{"formula": "Cs₂Zr₁₁NbTe₈", "sg": "P4mm", "xc": "r²SCAN", "atomic volume [A^3/atom]": 30.6}
{"formula": "ferroelectric LiNbO3", "sg": "R3c", "xc": "r2SCAN+rVV10", "atomic volume [A^3/atom]": 10.5, "measured": "volume = 10.62 Å³/atom (293 K, diffraction)"}
{"formula": "FeIn(BO3)2", "sg": "R-3", "xc": "r2SCAN+U", "atomic volume [A^3/atom]": 9.7}
{"formula": "Dy₃Ni₁₉B₁₀", "sg": "C2/m", "xc": "r²SCAN", "atomic volume [A^3/atom]": 10.1}
{"formula": "NaSn2O2F5", "sg": "C2/m", "xc": "r2SCAN+rVV10", "atomic volume [A^3/atom]": 16.3}
{"formula": "ThClF₃", "sg": "Pnma", "xc": "r2SCAN+rVV10", "atomic volume [A^3/atom]": 15.7}
{"formula": "Rb3LaF6", "sg": "P21/c", "xc": "r²SCAN", "atomic volume [A^3/atom]": 22.3}
{"formula": "Ca₂Ir₂I", "sg": "P6̄m2", "xc": "r²SCAN", "atomic volume [A^3/atom]": 26.9}
{"formula": "Pb3S2F2", "sg": "R-3m", "xc": "r2SCAN+rVV10", "atomic volume [A^3/atom]": 22.4}
{"formula": "Mg₂CuAs₂", "sg": "P3m1", "xc": "r²SCAN", "atomic volume [A^3/atom]": 19.1}
{"formula": "double perovskite Ba₂ScTaO₆", "sg": "Fm3̄m", "xc": "r²SCAN", "atomic volume [A^3/atom]": 14.0}
{"formula": "YTaC₂", "sg": "Pmmn", "xc": "r²SCAN", "atomic volume [A^3/atom]": 14.8}
{"formula": "YRh2Ge2", "sg": "I4/mmm", "xc": "r²SCAN", "atomic volume [A^3/atom]": 17.4, "measured": "volume = 17.18 Å³/atom (diffraction)"}
{"formula": "MgInF3", "sg": "Pm-3m", "xc": "r2SCAN+rVV10", "atomic volume [A^3/atom]": 13.3}
{"formula": "LiBaIn2I5", "sg": "Cmc21", "xc": "r2SCAN+rVV10", "atomic volume [A^3/atom]": 38.0}
{"formula": "B2SeS", "sg": "P2/m", "xc": "r2SCAN+D4", "atomic volume [A^3/atom]": 15.1}
{"formula": "BaCdI₄", "sg": "P4/nbm", "xc": "HSE06+D3", "atomic volume [A^3/atom]": 40.3}
{"formula": "Zr₂Sn", "sg": "I4/mmm", "xc": "r²SCAN", "atomic volume [A^3/atom]": 22.8}
{"formula": "MoIrP", "sg": "Pnma", "xc": "r²SCAN", "atomic volume [A^3/atom]": 13.8}
{"formula": "BaAgGe", "sg": "P6₃/mmc", "xc": "GGA-PBE", "atomic volume [A^3/atom]": 29.4}
{"formula": "Th₃P₄", "sg": "I4̄3d", "xc": "r²SCAN", "atomic volume [A^3/atom]": 23.3, "measured": "volume = 22.85 Å³/atom (diffraction)"}
{"formula": "Nb₃WC₄", "sg": "Pm3̄m", "xc": "r²SCAN", "atomic volume [A^3/atom]": 11.0}
{"formula": "Li₃ZnInS₄", "sg": "Pc", "xc": "r²SCAN", "atomic volume [A^3/atom]": 19.3}
{"formula": "Y3NiGa", "sg": "C2/m", "xc": "r²SCAN", "atomic volume [A^3/atom]": 24.3}